Computed values

Compound  Space group  System  Functional  Remark  VBM depth below vacuum [eV]  measured
rock-salt NaBr  Fm-3m  (110) surface, 6.4 Å film  DFT-PBE  -  5.80  -
ScTeCl  -  2D sheet, biaxially strained in-plane by +1%  DFT-PBEsol  doubtful  4.70  -
SiGe2N4  P21/m  (010) surface, 7.6 Å thin film  optB88-vdW  -  6.05  -
WSSe  P-3m1  2D sheet, 3 ML  DFT (LDA)  doubtful  5.39  -
ordered WS0.5Se1.5  Pmn21  2D sheet, 2 ML  DFT (LDA)  doubtful  5.43  -
AlBCO  P3m1  2D sheet, 3 ML  rev-vdW-DF2  doubtful  3.34  -
ordered AlP0.25As0.5Sb0.25  -  (11-20)-oriented film, ~8 Å thick, indexed on the ordered crystal's axes, outermost Sb replaced by Bi  r²SCAN+D4  -  5.24  -
SnS2  -  2D sheet  DFT-PBEsol  -  6.75  -
NaLuS2  R-3m  (11-20) surface, 7.6 Å thin film  DFT-HSE06  -  5.73  -
3R-WS2  R3m  2D sheet, 4 ML  PBE+D3(BJ)  doubtful  4.90  WS2 (R3m): ionisation energy 5.74 eV (film, 1 layer)
ordered Ge0.5Si0.5O2  I41md  (110) surface, 4.3 Å thin film  DFT-PBEsol  -  8.69  -
GaAlS3  C2/m  (100) surface, 22.7 Å film  DFT-PBE  -  6.04  -